Calculated properties

BeZnS2 (P3m1), +1.5% biaxial strain in the (0001) plane by PBE -> strain normal to the (0001) plane -0.664 %
tungsten ruthenium oxide (WRuO4) (Cmmm), -2% biaxial strain in the (010) plane by rev-vdW-DF2 -> density of states within about 0.2 eV of the Fermi level 0.432 states/eV per atom
TiBa2OF6 (Cc), +3% uniaxial strain along [010], other dimensions held by PBEsol (remark: doubtful) -> hole mass (harmonic mean over directions) 1.472 m_e
ordered Ta0.5Nb0.5Si (R-3m), at 5 GPa by r²SCAN -> density of states within about 0.2 eV of the Fermi level 0.555 states/eV per atom
SnHfS2Se2 (P3m1) by optB88-vdW (remark: without LO-TO splitting) -> highest zone-center phonon 314 cm-1
BN (P-6m2) by GW (G0W0 from PBE) -> calculated band gap 6.0 eV [observed: optical gap 6.04 eV (deep-UV cryogenic micro-photoluminescence of the exciton)]
ordered In0.25Sc0.75N (Pmmn) by PBE -> calculated smallest direct gap 1.502 eV
intermetallic WCoAl (P3_112) by BLYP -> density of states within about 0.2 eV of the Fermi level 0.773 states/eV per atom
iridium cobalt nickel silicide (IrCoNi2Si4) (Pm) by GFN1-xTB (tight binding) (remark: doubtful: it relaxed to a cell whose proportions differ from the given one's by over 8%) -> volume 14 Å³/atom
Ga2TeS (Fmmm) by PET-OMat-S (machine-learned potential) -> volume 26 Å³/atom
yttrium scandium nitride (YScN2) (P4/mmm), -1.5% uniaxial strain along [100] by PBEsol (remark: without LO-TO splitting) -> highest zone-center phonon 524 cm-1
zirconium manganese silicide (ZrMnSi) (Pnma), spins ferromagnetic by PBEsol -> magnetic moment 0.5 μB/atom
LuMn2Sb2 (P-3m1) by PET-OMat-S (machine-learned potential) -> volume 24 Å³/atom
SiO2 (Ima2) by PBEsol -> volume 18 Å³/atom [observed: SiO2 (P3121): volume 12.58 Å³/atom (diffraction)]
InGa7Se8 (P3m1) by r²SCAN+D3(BJ) -> volume 25 Å³/atom
MoSSe, atomically thin sheet, +1% biaxial strain in its plane by PBE (remark: doubtful) -> ionization potential 6.0 eV
hexagonal MgCsCl3 (P6_3/mmc), -3.6% biaxial strain in the (0001) plane by PBE -> lattice constant a 7.179 Å, lattice constant c 6.298 Å, density 3.114 g/cm³, mean distance to the nearest neighbour 2.728 Å, shortest distance from Cs to its first shell of neighbours 3.591 Å, longest distance from Cs to its first shell of neighbours 3.834 Å [observed: unstrained MgCsCl3 (hexagonal, CsNiCl3 type, P63/mmc): a = 7.269, c = 6.187 Å (single crystal, X-ray diffraction), density 3.07 g/cm³ (single crystal, directly measured density)]
In6PAs5 (P3m1) by GFN1-xTB (tight binding) (remark: without LO-TO splitting) -> highest zone-center phonon 335 cm-1
luzonite-type Ga0.75Al0.25As by rSCAN -> volume 23 Å³/atom
niobium palladium germanide (NbPdGe) (P4/nmm) by PET-MAD-S 1.6 (machine-learned potential) -> elastic constant C11 174.4 GPa, elastic constant C12 167.7 GPa, elastic constant C13 96.88 GPa, elastic constant C33 321.4 GPa, elastic constant C44 -0.42 GPa
ordered PbSe0.5Te0.5 (P4/mmm), at 1.5 GPa by PET-OMat-S (machine-learned potential) -> shear modulus (Hill average) 21.80 GPa, Young's modulus (Hill average) 56.92 GPa, elastic constant C11 77.68 GPa, elastic constant C12 55.04 GPa, elastic constant C13 14.11 GPa, elastic constant C33 117.6 GPa
As2Sb2S3Se3 (R3m), at 1 GPa by PBE+D3(BJ) -> calculated smallest direct gap 0.325 eV
lanthanum gadolinium oxide (La3GdO6) (P3m1) by MACE-MPA-0 (machine-learned potential) -> elastic constant C44 54.16 GPa
SnSiGe2 (P-4m2) by PBEsol -> bulk modulus 64 GPa
GeSSe (P3m1) by PBE+D3(BJ) (remark: without LO-TO splitting) -> highest zone-center phonon 351 cm-1
defect chalcopyrite Ga2HgSe4 (I-4) by PBEsol -> hole mass (harmonic mean over directions) 0.213 m_e
silver palladium bromide (Ag2PdBr4) (P4/mmm), on the lattice of K2PdBr4 by HSE06@PBE -> calculated smallest direct gap 2.224 eV
C40 TaGe2 by PBE -> volume 16 Å³/atom [observed: volume 15.79 Å³/atom (diffraction)]
palladium zinc lead oxide (PdZnPb2O6) (R3) by SevenNet-0 (machine-learned potential) -> bulk modulus 104 GPa
AgAl (P-6m2), -2% biaxial strain in the (0001) plane by PBEsol -> strain normal to the (0001) plane 2.067 %
SnGeSi (Imm2), +1% uniaxial strain along [100] by PBE -> energy relative to the unstrained cell 0.500 meV/atom, uniaxial stress, positive in tension 0.748 GPa
erbium dysprosium manganese boride (ErDyMnB2) (Pnma) by PBE -> formation energy -0.1 eV/atom